Calculated properties

With PBE, we obtain for a neutral C vacancy in Ge3C (P-6m2) (32-atom cell) an electronic DOS in a window of about ±0.4 eV centered on the Fermi energy of 0.180 states/eV per atom. With PBE+D3(BJ), we obtain for a two-dimensional structure of Be$_2$IP (R3m, no. 160) (layer count 2) (remark: doubtful) an IP of 5.25 eV. Calculations on a (110) film of MnCo2Si (about 8 Å thick, with Rh for the outermost Co) with r2SCAN yield a net magnetization of 1.20 μ_B/atom. Calculations on the (11-20) surface of InBi (P63/mmc) (4.3 Å film) with PBE yield a γ$_{surf}$ of 0.21 J/m^2. With PBE, we obtain for ordered Ba$_{0.5}$Sr$_{0.5}$TiO$_3$ (R3m, no. 160) a lattice constant a of 5.658 Å and a unit-cell parameter c of 13.95 Å. Calculations on SSe$_2$ (C2, no. 5) with PBE+D3(BJ) yield a mean bond length at the S site for 2-fold coordination of 2.272 Å and a mean bond length at the Se site for 2-fold coordination of 2.353 Å. With PW91, we obtain for Ga at the Mg position (GaMg) in FeH$_8$Mg$_2$Sr (P$\bar{3}$m1, no. 164) (1-in-6 replacement) (remark: doubtful: it includes the strain energy of another functional's geometry) a substitution energy E$_{sub}$ of 2.20 eV. Calculations on the (100) facet of ordered ZnS$_{0.8}$Se$_{0.2}$ (Imm2, no. 44) (5.7-Å-thick slab) with LDA yield an E$_{vac}$ − E$_{CBM}$ of 3.72 eV. Calculations on ClMg$_2$P (P$\bar{6}$m2, no. 187) with PBEsol yield an E$_f$ of -0.95 eV atom⁻¹. With PBE, we obtain for chalcopyrite CuGaS$_2$ a lattice constant a of 5.373 Å, a unit-cell parameter c of 10.63 Å, a calculated density of 4.270 g/cm³, an average nearest-neighbor distance of 2.316 Å and a mean bond length at the Ga site for 4-fold coordination of 2.323 Å. Measurements on it find a = 5.36, c = 10.49 Å (chalcopyrite, 298 K) and a density of 4.35 g/cm³ (chalcopyrite). Calculations on Pb (Fm$\bar{3}$m, no. 225) with PBE yield an atomic volume of 32.1 Å³ per atom. When Pb (Fm-3m) is measured, the volume is 30.32 Å³/atom (diffraction). Calculations on a neutral Ti-on-Mo antisite in HfTiMo2Si4 (C2/m) (32-atom cell, from the pure elements) with r2SCAN yield a defect formation energy of -0.32 eV.